Calculated properties

Compound  Space group  experiment  Method  Result
wurtz-stannite MgCu$_{2}$SiSe$_{4}$  -  volume 21.98 Å³/atom (293 K, diffraction)  optB88-vdW  average volume per atom 23 Å^3/atom
HfZrSe2Te2  Pm  -  HSE06+D3(BJ)  formation energy from the elements -1.3 eV per atom